DFT results

Within DFT-PBEsol, Cu5S (C2/m) is found to have a θD from the mean sound velocity of 294.9 K.
yttrium sulfide (YS2) (C2/m) (cell parameters taken from LuS2) was studied in DFT-PBEsol, where its θD from the mean sound velocity equals 341.6 K.
tantalum sulfide (TaS) (P63/mmc) was studied in DFT-r2SCAN, where its θD from the mean sound velocity equals 400.7 K.
aluminum telluride (Al5Te6) (C2/m) (cell parameters taken from In5Te6) was studied in DFT-PBEsol, where its θD from the mean sound velocity equals 193.0 K.
Within DFT-r2SCAN, gadolinium oxide (GdO2) (C2/m) is found to have a θD from the mean sound velocity of 384.5 K.
palladium germanide (Pd2Ge) (I4/mmm) was studied in PET-MAD-S 1.6 (machine-learned potential) (remark: doubtful: it relaxed to a cell whose proportions differ from the given one's by over 8%), where its θD from the mean sound velocity equals 233.3 K.
Within DFT-PBEsol, the La-Ru-Ga compound La3Ru2Ga3 (C2/m) is found to have a θD from the mean sound velocity of 243.4 K.
Within DFT-PBEsol, cesium rubidium sulfide (Cs3RbS2) (P-4m2) is found to have a θD from the mean sound velocity of 128.9 K.
Within DFT-PBEsol, calcium yttrium cobalt silicide (CaYCo2Si) (Imm2) (cell parameters taken from CaYCo2Ga) is found to have a θD from the mean sound velocity of 331.8 K.
ZnSiSbP (I212121) (cell parameters taken from ZnSiSbAs) was studied in DFT-PBEsol, where its θD from the mean sound velocity equals 336.8 K.
ScHfTaO6 (P-31c) was studied in DFT-r2SCAN, where its θD from the mean sound velocity equals 507.2 K.
Within DFT-r2SCAN, the Ir-Pb compound Ir2Pb (Pnma) is found to have a θD from the mean sound velocity of 208.7 K.
Within DFT-r2SCAN, the Ta-Ag-Au-Zn compound Ta3AgAu2Zn6 (Cmmm) is found to have a θD from the mean sound velocity of 277.2 K.
Be8HfTa3 (Fmmm) was studied in DFT-r2SCAN, where its θD from the mean sound velocity equals 567.7 K.
Ca4P2HBr (R-3m) was studied in DFT-PBEsol, where its θD from the mean sound velocity equals 321.3 K.
Within GFN1-xTB (tight binding), Ga2Al4P5As (Cm) is found to have a θD from the mean sound velocity of 412.1 K.
FrAg2CuTe2 (C2/m) (on the lattice of FrAg2CuSe2) was studied in DFT-r2SCAN, where its θD from the mean sound velocity equals 122.5 K.
the Al-Cu compound AlCu11 (C2/m) was studied in DFT-PBEsol, where its θD from the mean sound velocity equals 383.2 K.
GeSi4C4Sn (I-4) was studied in DFT-PBEsol, where its θD from the mean sound velocity equals 730.1 K.
Within SOGGA, LaPdAs (P-6m2) is found to have a θD from the mean sound velocity of 281.5 K.
As measured, unstrained MoC (phase not stated) has a Debye temperature of 620 K. Within DFT-PBEsol, molybdenum carbide (MoC) (P-6m2) (cell parameters taken from VC) is found to have a θD from the mean sound velocity of 930.3 K.
calcium gold fluoride (CaAuF5) (P-1) was studied in PBE0+SOC, where its θD from the mean sound velocity equals 192.8 K.
Within DFT-PBEsol, the Au-Pd-In compound AuPd4In (Cmmm) is found to have a θD from the mean sound velocity of 266.3 K.
Within DFT-PBEsol, the W-Mo-Al-Co compound W2MoAl7Co (Cm) is found to have a θD from the mean sound velocity of 448.1 K.
Hf4Mo (C2/m) was studied in PET-OMAD-S (machine-learned potential), where its θD from the mean sound velocity equals 180.8 K.
RbK2Cu3Sb2 (R-3m) was studied in DFT-PBEsol, where its θD from the mean sound velocity equals 180.5 K.
tungsten tantalum carbide (W2Ta2C3) (C2/m) was studied in DFT-PBEsol, where its θD from the mean sound velocity equals 486.0 K.
Within DFT-HSE06, BaLaFeSnO6 (Pc) (cell parameters taken from SrLaFeSnO6) is found to have a θD from the mean sound velocity of 491.0 K.
the Ca-Co-Ni compound Ca2CoNi3 (C2/m) was studied in PET-OMat-S (machine-learned potential), where its θD from the mean sound velocity equals 353.3 K.
Within DFT-PBEsol, MoRhCo (P21/m) is found to have a θD from the mean sound velocity of 491.4 K.
Within DFT-r2SCAN, magnesium cadmium zinc sulfide (MgCd2ZnS4) (P-42m) is found to have a θD from the mean sound velocity of 273.4 K.
Measurements on SnSe (Pnma) find a Debye temperature of 189 K (polycrystal, calorimetric, T^3 term of the low-temperature heat capacity). tin selenide (SnSe) (P-6m2) was studied in DFT-PBEsol, where its θD from the mean sound velocity equals 169.2 K.